Ba2Ti2Fe2As4O (I4/mmm): calculated and measured properties

### Volume
| source | value | notes |
|---|---|---|
| CHGNet 0.3.0 (machine-learned potential) | 20.38 Å³/atom | calculated |
| PBEsol | 19.13 Å³/atom | calculated |
| r2SCAN | 20.67 Å³/atom | calculated |
| PET-MAD-S 1.6 (machine-learned potential) | 19.85 Å³/atom | calculated |
| lab | 20.16 Å³/atom | 298 K, diffraction |

### Plasma energy
| source | value | notes |
|---|---|---|
| r2SCAN, from the optical spectrum | 2.07 eV | calculated |
| lab | 2.68 eV | roughly, in the basal plane, at 300 K, from two-Drude fits to optical conductivity, on a single crystal |

### Band gap
| source | value | notes |
|---|---|---|
| r2SCAN | 0.00 eV | calculated |
| HSE06 | 0.00 eV | calculated |
| lab | 0 eV | a metal, no gap |